Q: What does DFT (r2SCAN) give for MgBeSi2N4 [Pc]?
A: The optical dielectric constant calculated with r2SCAN is 4.19.

Q: What does r2SCAN+rVV10 give for cesium holmium zinc selenide (CsHoZnSe3) [Cmcm]?
A: The V/N is 29 Å^3/atom.
Measurements on CsHoZnSe3 (Cmcm) find a volume of 29.64 Å³/atom (153 K, diffraction).